{"formula": "CoFeF6", "sg": "R-3", "xc": "DFT (PBE)", "magnetization M [μ_B/atom]": 0.12}
{"formula": "Ta3NbB4S2", "sg": "P3m1, no. 156", "xc": "r²SCAN+rVV10", "formation enthalpy [eV/atom]": -0.91}
{"formula": "MoCl3 (molybdenum(III) chloride)", "sg": "Pnna, no. 52", "xc": "r²SCAN+U+rVV10", "crystallographic density D_x [g/cm3]": 3.41, "energy relative to competing phases [meV atom⁻¹]": 44, "experimental value": "MoCl3 (monoclinic): density = 3.74 g/cm³ (298 K)"}
{"formula": "BaYCuS3", "sg": "Cmcm, no. 63", "xc": "r²SCANh", "formation enthalpy [eV/atom]": -2.04}
{"formula": "orthorhombic calcium ferrate(IV)", "xc": "r2SCAN meta-GGA", "O2 release energy [eV per molecule]": 1.92, "weight fraction released as O2 in the first step [%]": 5.6}
{"formula": "Ca4CoO5", "sg": "R-3m", "xc": "r²SCAN+rVV10", "magnetization M [μ_B/atom]": 0.00}
{"formula": "MnNiCuGe", "sg": "F-43m, no. 216", "xc": "r2SCAN meta-GGA", "crystallographic density D_x [g/cm3]": 8.31, "energy relative to competing phases [meV atom⁻¹]": 94, "atomisation energy per atom [eV/atom]": 4.06, "density of states at the Fermi energy [per eV per atom]": 0.34}
{"formula": "Cs3Mn4F12", "sg": "P4/mmm", "xc": "r2SCAN meta-GGA", "remark": "the magnetic order is undecided", "site magnetic moment (max.) [μ_B]": 4.20, "saturation magnetisation μ_0M_s [T]": 0.00, "magnitude of the spin polarisation P at the Fermi energy [%]": 0.0, "magnetic energy difference ΔE = E_other − E_FM (lowest-energy other order) [meV per magnetic atom]": -3}
{"formula": "Hf4NiIr3", "sg": "Amm2", "case": "wavelength: 633, thickness: 10", "xc": "r²SCAN, for the best-conducting or the mean polarisation", "lowest plasmon energy for the most conductive or the average polarisation [eV]": 15.91}
{"formula": "Pb2CdF6", "sg": "I4/mmm, no. 139", "xc": "HSE06 hybrid DFT", "computed E_gap [eV]": 4.72}
{"formula": "ZnMn2S4", "sg": "Fd-3m, no. 227", "xc": "r2SCAN meta-GGA", "site magnetic moment (max.) [μ_B]": 3.83, "saturation magnetisation μ_0M_s [T]": 0.72, "magnitude of the spin polarisation P at the Fermi energy [%]": 100, "magnetic energy difference ΔE = E_other − E_FM (lowest-energy other order) [meV per magnetic atom]": 9}
{"formula": "CaRh6As4", "sg": "P-6m2, no. 187", "xc": "DFT (PBEsol)", "Allen–Dynes logarithmic average frequency [meV]": 16.4, "clean-limit London penetration depth [nm]": 78, "ξ_clean [nm]": 496, "λ_ep⟨(ħω)²⟩ [meV²]": 157}
{"formula": "Ba4B2ON4", "sg": "Cmce", "xc": "r2SCAN meta-GGA", "crystallographic density D_x [g/cm3]": 5.06, "energy relative to competing phases [meV atom⁻¹]": -2, "atomisation energy per atom [eV/atom]": 5.37, "experimental value": "Ba4B2ON4 (orthorhombic): density = 5.081 g/cm³ (calculated from X-ray cell)"}
{"formula": "Sc2NiAs", "sg": "P2_1/m, no. 11", "xc": "r2SCAN meta-GGA", "formation enthalpy [eV/atom]": -0.97}
{"formula": "LiMgMn2S4", "sg": "Pmn2_1, no. 31", "xc": "r2SCAN meta-GGA", "remark": "the magnetic order is undecided", "magnetization M [μ_B/atom]": 0.00}
{"formula": "SrCaNb2O6", "sg": "Pmn2_1, no. 31", "xc": "r2SCAN meta-GGA", "crystallographic density D_x [g/cm3]": 5.36, "energy relative to competing phases [meV atom⁻¹]": 57, "atomisation energy per atom [eV/atom]": 6.44, "density of states at the Fermi energy [per eV per atom]": 0.31}
{"formula": "Pa2USi", "sg": "I4/mcm, no. 140", "xc": "r2SCAN meta-GGA", "remark": "the magnetic order is undecided", "site magnetic moment (max.) [μ_B]": 0.68, "saturation magnetisation μ_0M_s [T]": 0.00, "magnitude of the spin polarisation P at the Fermi energy [%]": 0.0, "magnetic energy difference ΔE = E_other − E_FM (lowest-energy other order) [meV per magnetic atom]": -3}
{"formula": "Mg2SiO4 (dimagnesium silicate)", "sg": "P-3m1, no. 164", "xc": "r2SCAN meta-GGA", "mean atomic volume [A^3/atom]": 10.4, "experimental value": "Mg2SiO4 (Pnma): volume = 10.37 Å³/atom (295 K, diffraction)"}
{"formula": "Rb3K7Cd3O8", "sg": "Cm, no. 8", "xc": "DFT (PBEsol)", "mean atomic volume [A^3/atom]": 20.0}
{"formula": "SmMnCoSiC", "sg": "Amm2, no. 38", "xc": "r2SCAN meta-GGA", "formation enthalpy [eV/atom]": -0.48}
{"formula": "Ti7B10C2", "sg": "R-3m, no. 166", "xc": "r2SCAN meta-GGA", "formation enthalpy [eV/atom]": -1.08}
{"formula": "CuNi2O3", "sg": "C2/m, no. 12", "xc": "r2SCAN meta-GGA", "site magnetic moment (max.) [μ_B]": 1.57, "saturation magnetisation μ_0M_s [T]": 0.00}
{"formula": "CuBS3", "sg": "Cc, no. 9", "xc": "r2SCAN meta-GGA", "formation enthalpy [eV/atom]": -0.25}
{"formula": "CaAu", "sg": "Pm-3m, no. 221", "case": "no spin", "xc": "r2SCAN meta-GGA", "crystallographic density D_x [g/cm3]": 8.40, "atomisation energy per atom [eV/atom]": 3.57, "density of states at the Fermi energy [per eV per atom]": 0.66}